Simulation summary

* inverse perovskite Sc3InN, uniaxially strained by +0.5% along [001]: vdW-DF-cx volume 18 Å³/atom; vs observed: unstrained Sc3InN (Pm-3m): volume = 17.60 Å³/atom (diffraction)
* BaHfP2 (R-3m, no. 166): PET-OMat-S (machine-learned potential) volume 25 Å³/atom
* NbCo2Pb (Fm-3m, no. 225): DFT (LDA) volume 14 Å³/atom
* CoAu2SnIn (P3m1), no spin: TM volume 19 Å³/atom